Q: What does GGA-PBE give for half-Heusler MnPtSn [F-43m, #216]?
A: The cell volume per atom is 20.0 Å^3/atom.
Measurements on it find a volume of 20.48 Å³/atom (diffraction).

Task: estimate the GGA-PBE result for InVO4 [Cmcm].
Answer: cell volume per atom 14.2 Å^3/atom
As measured, it has a volume of 13.53 Å³/atom (diffraction).

Q: What does r2SCAN, at 300 K with vibrations give for Fe2P [P-62m]?
A: The cell volume per atom is 11.1 Å^3/atom.
In the lab, it shows a volume of 11.46 Å³/atom (295 K, diffraction).

Q: What does BEEF-vdW give for CsSnI3 [Pnma, #62] (remark: it relaxed far from the starting structure)?
A: The cell volume per atom is 50.1 Å^3/atom.
Measurements on CsSnI3 (Pnma) find a volume of 43.59 Å³/atom (300 K, diffraction).